Calculated properties

We ran PBEsol on α-PbO2-type germanium dioxide (space group Pbcn, orthorhombic) and found that its cell volume per atom is 9.2 Å^3/atom. As measured, GeO2 (P42/mnm) has a volume of 9.23 Å³/atom (diffraction). We ran EAM (force field) on tetragonal PtCo6Fe (space group P4/mmm, tetragonal) (+1.5% biaxial strain in the (110) plane) and found that its strain-induced change in total energy is 4.095 meV/atom and its mean biaxial stress (tension positive) is 3.806 GPa. We ran PW91 on tetragonal PbCaS2 (space group P4/mmm, tetragonal) and found that its theoretical minimum direct band gap is 0.775 eV. We ran HSE06@PBE on LiNbO3-type magnesium metasilicate and found that its theoretical band gap E_g is 7.45 eV. In the lab, MgSiO3 (enstatite, Pbca) shows a band gap of 8.8 eV (300 K, normal-incidence specular reflectance).